Calculated properties

| Compound | Symmetry | Case | Theory | Remark | Result | observed |
|---|---|---|---|---|---|---|
| SrAlSi | P-6m2 | - | r²SCAN | - | cell parameter a 4.251 Å; lattice parameter c 4.777 Å; density 3.170 g/cc; ⟨d_NN⟩ 2.778 Å; shortest interatomic contact 2.454 Å | - |
| cubic Mn2IrFe | Fm-3m | - | PBE | - | cell parameter a 5.871 Å | - |
| rhombohedral ordered Ge0.25Si0.75 | R3 | Bi on the Ge site (BiGe) (site 2 of 3), 1 out of 6 | PBEsol | - | cell parameter a 6.778 Å; mean dopant–neighbour distance over the 4 closest atoms 2.679 Å; ΔV/V (per-atom volumes) 2.707 % | - |
| L12 Ir3Nb | - | - | PBE | - | cell parameter a 3.920 Å; density 18.45 g/cc; ⟨d_NN⟩ 2.772 Å; shortest interatomic contact 2.772 Å | a = 3.89 Å (diffraction), density = 18.8 g/cm³ (L12) |
| hexagonal ordered W0.5Mo0.5Ru3 | P-6m2 | Ag on the Ru site (AgRu) (site 1 of 2), 8.33% Ag doping | r²SCAN | - | cell parameter a 5.493 Å; lattice parameter c 4.361 Å; mean dopant–neighbour distance over the 12 closest atoms 2.746 Å; ΔV/V (per-atom volumes) 1.111 % | - |
| matlockite-type BaFBr | P4/nmm | Te substituting for Br, 12.5% Te | PBEsol | - | cell parameter a 4.465 Å; lattice parameter c 7.502 Å; mean dopant–neighbour distance over the 9 closest atoms 3.548 Å; ΔV/V (per-atom volumes) 2.092 % | - |
| Si2GeSn | R3m | C substituting for Ge, 1 in 7 | PBE | - | cell parameter a 4.053 Å; lattice parameter c 19.98 Å; mean dopant–neighbour distance over the 4 closest atoms 2.160 Å; ΔV/V (per-atom volumes) -4.469 % | - |
| tetragonal ordered Ge0.5Si2.5N4 | I-4 | S on the N site (SN) (next to 1 Ge and 2 Si), 1 out of 16 | PBEsol | - | cell parameter a 6.564 Å; lattice parameter c 6.723 Å; mean dopant–neighbour distance over the 3 closest atoms 2.198 Å; ΔV/V (per-atom volumes) 4.698 % | - |
| trigonal PtRb2C2 | P-3m1 | - | PBEsol | - | cell parameter a 5.346 Å; lattice parameter c 5.195 Å; density 5.038 g/cc; ⟨d_NN⟩ 2.155 Å; mean separation ⟨d⟩ between platinum and its 2 closest neighbors 1.960 Å | a = 5.369, c = 5.224 Å (diffraction) |
| monoclinic manganese thiophosphate | C2/m | - | rev-vdW-DF2 | - | cell parameter a 5.994 Å; b-axis lattice constant 10.39 Å; lattice parameter c 6.696 Å | a = 6.05, b = 10.52, c = 6.8 Å (monoclinic layered, powder, 300 K, diffraction, on the paper's own axes) |
| InGaSe2 | P-6m2 | - | r²SCAN+D3(BJ) | - | cell parameter a 3.881 Å; lattice parameter c 16.56 Å | - |
| monoclinic SnIn5 | C2/m | - | PBEsol | - | cell parameter a 16.60 Å; b-axis lattice constant 3.406 Å; lattice parameter c 5.554 Å; density 7.557 g/cc; ⟨d_NN⟩ 3.246 Å; ∠(a, c) of the conventional cell 104.3 degrees | - |
| A15 Mo3Si | Pm-3n | - | PBE | - | cell parameter a 4.902 Å | a = 4.889 Å (β-W type) |
| Ga5AlPAs5 | P3m1 | Te substituting for As (site 4 of 5), 6.67% Te | PBE | - | cell parameter a 4.058 Å; lattice parameter c 19.98 Å; mean dopant–neighbour distance over the 4 closest atoms 2.720 Å; ΔV/V (per-atom volumes) 2.343 % | - |
| CuSe2 | Pa-3 | Co substituting for Cu, 1 in 8 | PBEsol | - | cell parameter a 6.010 Å; mean dopant–neighbour distance over the 6 closest atoms 2.380 Å; ΔV/V (per-atom volumes) -1.855 % | - |
| rock-salt zinc monoxide | Fm-3m | H on the O site (HO), 6.25% H doping | PBEsol | - | cell parameter a 4.282 Å; mean dopant–neighbour distance over the 6 closest atoms 2.171 Å; ΔV/V (per-atom volumes) 1.183 % | - |
| NbFeCo3Cu3 | P-4m2 | - | PBEsol | - | cell parameter a 3.585 Å; lattice parameter c 7.218 Å | - |
| hexagonal LiNa2SbO4 | P-6m2 | Zn on the Li site (ZnLi), -1% biaxial strain in the (0001) plane (indexed on the ordered cell), 1 in 4 | PBEsol | - | cell parameter a 3.566 Å; lattice parameter c 9.514 Å; mean dopant–neighbour distance over the 3 closest atoms 1.970 Å; ΔV/V (per-atom volumes) 2.143 % | - |
| RuPdSi4 | R-3m | - | PBE | - | cell parameter a 4.035 Å; lattice parameter c 20.04 Å; density 5.640 g/cc; ⟨d_NN⟩ 2.452 Å; shortest interatomic contact 2.431 Å | - |
| monoclinic Al4Ga4N5P3 | Pm | C on the N site (CN) (site 3 of 5), 20% C doping | PBE | - | cell parameter a 4.957 Å; b-axis lattice constant 3.314 Å; lattice parameter c 14.07 Å; mean dopant–neighbour distance over the 4 closest atoms 2.022 Å; ΔV/V (per-atom volumes) 0.552 % | - |
| CoNiSi2 | Pmm2 | - | PBEsol | - | cell parameter a 2.866 Å; b-axis lattice constant 3.290 Å; lattice parameter c 4.705 Å; density 6.504 g/cc; ⟨d_NN⟩ 2.337 Å; shortest interatomic contact 2.335 Å | - |
| trigonal TiHf2C3 | P-3m1 | Mn on the Ti site (MnTi), 1 out of 4 | PBE | - | cell parameter a 3.219 Å; lattice parameter c 7.813 Å; mean dopant–neighbour distance over the 6 closest atoms 2.199 Å; ΔV/V (per-atom volumes) -1.032 % | - |
| hexagonal Hg3Li | P63/mmc | Cu on the Li site (CuLi), doped at 1 in 6, biaxially strained by +1.2% in the (0001) plane | PBEsol | - | cell parameter a 6.318 Å; lattice parameter c 4.648 Å; mean dopant–neighbour distance over the 12 closest atoms 3.034 Å; ΔV/V (per-atom volumes) -1.329 % | - |
| monoclinic Pt3TiSi4 | Pm | Ge on the Si site (GeSi) (site 1 of 4), 1 out of 16 | r²SCAN | - | cell parameter a 5.544 Å; b-axis lattice constant 3.579 Å; lattice parameter c 6.204 Å; mean dopant–neighbour distance over the 8 closest atoms 2.666 Å; ΔV/V (per-atom volumes) 0.643 % | - |
| hexagonal MoTiN2 | P63/mmc | Fe on the Ti site (FeTi), 1 out of 8 | PBEsol | - | cell parameter a 2.822 Å; lattice parameter c 11.05 Å; mean dopant–neighbour distance over the 6 closest atoms 2.131 Å; ΔV/V (per-atom volumes) -1.103 % | - |
| WC-type niobium(III) nitride | - | - | r²SCAN | - | cell parameter a 2.953 Å; lattice parameter c 2.877 Å; density 8.175 g/cc; ⟨d_NN⟩ 2.230 Å; mean separation ⟨d⟩ between niobium and its 6 closest neighbors 2.230 Å | a = 2.95 Å (WC type, Nb-rich limit of homogeneity range); NbN (δ, cubic, B1 (rock-salt), Fm-3m): density = 8.47 g/cm³ (calculated from X-ray lattice constants) |
| FeNi | - | (110)-oriented film, ~9 Å thick ({100} of the parent cubic lattice) | PBE | - | cell parameter a 3.550 Å; b-axis lattice constant 3.582 Å; ⟨d_NN⟩ 2.489 Å; distance between the outermost atomic planes 7.151 Å | - |
| InGaO3 | R32 | Al substituting for Ga, 1 in 8 | PBEsol | - | cell parameter a 5.271 Å; lattice parameter c 13.88 Å; mean dopant–neighbour distance over the 6 closest atoms 1.962 Å; ΔV/V (per-atom volumes) -0.709 % | - |
| HfTiSi2 | Pmc21 | - | PBE | - | cell parameter a 3.720 Å; b-axis lattice constant 5.145 Å; lattice parameter c 6.752 Å | - |
| rhombohedral perovskite lanthanum aluminium oxide | - | Ge on the Al site (GeAl), 1 out of 8 | PBEsol | - | cell parameter a 5.352 Å; lattice parameter c 13.09 Å; mean dopant–neighbour distance over the 6 closest atoms 1.880 Å; ΔV/V (per-atom volumes) 0.313 % | - |
| orthorhombic ordered PbZr0.5Ti0.5O3 | Amm2 | - | PBEsol | - | cell parameter a 4.021 Å; b-axis lattice constant 8.008 Å; lattice parameter c 8.367 Å | - |
| monoclinic Co5NaO3F5 | Cm | - | PBE | not the ground state | cell parameter a 10.59 Å; b-axis lattice constant 5.994 Å; lattice parameter c 6.237 Å | - |